Q: What does r2SCAN give for Pt3In2 in No. 194 (uniaxially strained by -3% along [1-100])?
A: The a is 5.511 Å, the cell length c is 13.95 Å, the calculated density is 14.44 g/cm³, the average distance from each atom to its closest neighbor is 2.740 Å, the shortest bond length from In to its first coordination sphere is 2.733 Å and the longest In–neighbour distance in the first coordination sphere is 2.912 Å.
In experiments on unstrained Pt3In2 (hexagonal Pt3Tl2 type, P63/mmc), a = 5.576, c = 13.692 Å (300 K, x-ray powder diffraction).

Task: estimate the r2SCAN result for VTi2Si3C6 in No. 156 (pressurized to 8 GPa).
Answer: a 3.127 Å, cell length c 15.64 Å, calculated density 3.799 g/cm³, average distance from each atom to its closest neighbor 1.898 Å, shortest bond length from Si to its first coordination sphere 1.862 Å and longest Si–neighbour distance in the first coordination sphere 1.897 Å

Task: estimate the r2SCAN result for Hf4MnFe3 in P4/mmm (at 4 GPa).
Answer: a 3.103 Å, cell length c 12.46 Å, calculated density 12.96 g/cm³, average distance from each atom to its closest neighbor 2.680 Å, shortest bond length from Hf to its first coordination sphere 2.668 Å and longest Hf–neighbour distance in the first coordination sphere 2.713 Å

Q: What does PBEsol give for BaO6 (barium ozonide) in No. 15?
A: The a is 7.750 Å, the b-axis lattice constant is 6.430 Å, the calculated density is 3.761 g/cm³, the average distance from each atom to its closest neighbor is 1.514 Å and the β angle of the conventional unit cell is 100.7 °.

Task: estimate the r2SCAN result for Ta2W4Mo in R-3m.
Answer: a 4.512 Å, cell length c 19.56 Å, calculated density 17.24 g/cm³, average distance from each atom to its closest neighbor 2.734 Å, shortest bond length from Mo to its first coordination sphere 2.762 Å and longest Mo–neighbour distance in the first coordination sphere 2.763 Å

Task: estimate the r2SCAN result for Sn4SiGe3 in R3m (+1.5% uniaxial strain along [0001]).
Answer: a 4.292 Å, cell length c 43.19 Å, calculated density 5.210 g/cm³, average distance from each atom to its closest neighbor 2.602 Å, shortest bond length from Si to its first coordination sphere 2.577 Å and longest Si–neighbour distance in the first coordination sphere 2.631 Å

Q: What does r2SCAN+D3(BJ) give for KOsOCl4 in C2/m (-1.6% uniaxial strain along [010])?
A: The a is 12.18 Å, the b-axis lattice constant is 3.647 Å, the cell length c is 7.268 Å, the calculated density is 4.195 g/cm³, the average distance from each atom to its closest neighbor is 2.309 Å and the shortest bond length from O to its first coordination sphere is 1.823 Å.

Q: What does r2SCAN give for Ti4Ru in No. 166?
A: The a is 4.463 Å, the cell length c is 13.87 Å, the calculated density is 6.090 g/cm³ and the average distance from each atom to its closest neighbor is 2.603 Å.